r2SCAN meta-GGA predicts that vulcanite CuTe (Pmmn) has a compressional wave velocity v<sub>p</sub> of 2.29 km s⁻¹, a shear wave velocity of 1.32 km s⁻¹ and a T<sub>D</sub> of 140 K.
Measurements on W (Im-3m) find a longitudinal speed of sound of 5220 m/s (298 K, annealed), a transverse speed of sound of 2.873 km/s and a Debye temperature of 400 K (calorimetric, low-temperature limit). rev-vdW-DF2 gives alpha-W a compressional wave velocity v<sub>p</sub> of 5.21 km s⁻¹, a shear wave velocity of 2.82 km s⁻¹ and a T<sub>D</sub> of 373 K.
As measured, O4RuSr2 (I4/mmm) has a Debye temperature of 465 K (300 K, from elastic constants by resonant ultrasound spectroscopy). AM05 gives K2NiF4-type O<sub>4</sub>RuSr<sub>2</sub> a compressional wave velocity v<sub>p</sub> of 6.24 km s⁻¹, a shear wave velocity of 3.31 km s⁻¹ and a T<sub>D</sub> of 462 K.
Experimentally, LiO4Ti2 (Fd-3m) has a Debye temperature of 685 K (spinel, 10 K, calorimetric, specific heat T^3 term). rev-vdW-DF2 predicts that spinel LiO<sub>4</sub>Ti<sub>2</sub> (#227) has a compressional wave velocity v<sub>p</sub> of 7.81 km s⁻¹, a shear wave velocity of 4.29 km s⁻¹ and a T<sub>D</sub> of 646 K.
When InSb (F-43m) is measured, the longitudinal speed of sound is 3.4 km/s, the transverse speed of sound is 1.91 km/s (293 K) and the Debye temperature is 203 K (referred to 0 K). r2SCAN+D3 gives InSb-I a compressional wave velocity v<sub>p</sub> of 3.66 km s⁻¹, a shear wave velocity of 2.01 km s⁻¹ and a T<sub>D</sub> of 203 K.
BLYP predicts that Li<sub>2</sub>MoO<sub>4</sub> (#148) has a compressional wave velocity v<sub>p</sub> of 4.82 km s⁻¹, a shear wave velocity of 2.58 km s⁻¹ and a T<sub>D</sub> of 352 K.
Experiment gives Cu2GeS3 (Cc) a longitudinal speed of sound of 5.66 km/s (298 K, ultrasonic) and a Debye temperature of 254 K (300 K). rev-vdW-DF2 predicts that monoclinic Cu<sub>2</sub>GeS<sub>3</sub> has a compressional wave velocity v<sub>p</sub> of 5.20 km s⁻¹, a shear wave velocity of 2.72 km s⁻¹ and a T<sub>D</sub> of 338 K.
When Al2O3 (R-3c) is measured, the longitudinal speed of sound is 10.83 km/s (corundum), the transverse speed of sound is 6.37 km/s (corundum, isotropic polycrystalline average) and the Debye temperature is 1035 K (α-Al2O3 (trigonal), single crystal, 300 K, from elastic constants, from Hill average moduli, resonance). vdW-DF2 predicts that α-Al2O3 (R-3c) has a compressional wave velocity v<sub>p</sub> of 10.4 km s⁻¹, a shear wave velocity of 6.07 km s⁻¹ and a T<sub>D</sub> of 958 K.
LAK predicts that 1T-NiTe<sub>2</sub> (#164) has a compressional wave velocity v<sub>p</sub> of 2.66 km s⁻¹, a shear wave velocity of 1.37 km s⁻¹ and a T<sub>D</sub> of 117 K.
Experiment gives CuZn (Pm-3m) a Debye temperature of 291 K (calorimetric, specific heat below 4.2 K). DFT-LDA gives β-brass (CuZn) a compressional wave velocity v<sub>p</sub> of 4.79 km s⁻¹, a shear wave velocity of 2.08 km s⁻¹ and a T<sub>D</sub> of 265 K.
As measured, PtSb2 (Pa-3) has a Debye temperature of 325 K (single crystal, 300 K, calorimetric, approximate, n-type, n = 2.26e18 cm-3 at 77 K, heat capacity). MS2 gives pyrite-type PtSb<sub>2</sub> a compressional wave velocity v<sub>p</sub> of 4.43 km s⁻¹, a shear wave velocity of 2.49 km s⁻¹ and a T<sub>D</sub> of 291 K.
DFT (PBE) predicts that CoSb2O6 (P42/mnm) has a compressional wave velocity v<sub>p</sub> of 6.64 km s⁻¹, a shear wave velocity of 3.64 km s⁻¹ and a T<sub>D</sub> of 522 K.